Zr4Pt2NiPd (P1), P1 order with 56% unlike pairs by BEEF-vdW => density of states N(E) averaged over approximately EF ± 0.4 eV 0.855 states/eV per atom
triclinic Au4Ag3CdIn (P-1), P-1 configuration, 67% heteroatomic pairs by HSEsol => density of states N(E) averaged over approximately EF ± 0.4 eV 0.235 states/eV per atom
Ti3ZrBi2P2 (P-6m2), at 10 GPa by HSE06 => density of states N(E) averaged over approximately EF ± 0.4 eV 0.332 states/eV per atom
tetragonal LiFeO2 (I41/amd), ferromagnetic alignment by PBEsol => density of states N(E) averaged over approximately EF ± 0.4 eV 0.691 states/eV per atom, spin polarization ratio near the Fermi energy -52.80 %, highest spin moment of any atom 2.482 μ_B; vs experiment: LiFeO2 (tetragonal, I41/amd): ordered moment 4.5 μB (for Fe, 77 K)
tetragonal Ti8NiCu3 (P4/mmm) by HISS => density of states N(E) averaged over approximately EF ± 0.4 eV 0.414 states/eV per atom
tetragonal SrMgCoGa2 (P4/mmm), ferromagnetic (001) planes stacked antiferromagnetically by PBEsol (remark: doubtful: the average over energy may be far from the value at the Fermi level itself, and can even change the other way) => density of states N(E) averaged over approximately EF ± 0.4 eV 0.585 states/eV per atom
PtMn (P4/mmm) by HISS (remark: doubtful: the run may have ended in a false, metastable or unconverged electronic or spin state) => density of states N(E) averaged over approximately EF ± 0.4 eV 0.224 states/eV per atom, highest spin moment of any atom 4.504 μ_B; vs experiment: ordered moment 4.3 μB (powder, for Mn, 295 K, neutron diffraction)
hexagonal Ta2Nb2MoP5 (P-6m2), P-6m2 configuration, 13% heteroatomic pairs by AM05 => density of states N(E) averaged over approximately EF ± 0.4 eV 0.309 states/eV per atom
tetragonal ordered Mg0.5Cd0.5Y3Si2 (P4/mmm), at the lattice parameters of MgCdY6Al4 by r2SCAN => density of states N(E) averaged over approximately EF ± 0.4 eV 0.752 states/eV per atom
Mn3Co2PtNi2 (Fmm2), -1.2% biaxial strain in the (001) plane by r2SCAN (remark: doubtful: it relaxed to a cell whose proportions differ from the given one's by over 8%) => density of states N(E) averaged over approximately EF ± 0.4 eV 0.632 states/eV per atom, highest spin moment of any atom 3.784 μ_B, elastic strain energy 2.820 meV per atom, average in-plane stress (tensile positive) -3.156 GPa
Hf4Zr4Mo3WIr4 (P-43m), +3% biaxial strain in the (001) plane by r2SCAN-L => density of states N(E) averaged over approximately EF ± 0.4 eV 0.860 states/eV per atom
orthorhombic B5Al3PSb7 (Pmm2), -2.4% uniaxial deformation along [100] by PBEsol => density of states N(E) averaged over approximately EF ± 0.4 eV 0.128 states/eV per atom, elastic strain energy 3.726 meV per atom, σ (uniaxial, tension positive) -2.403 GPa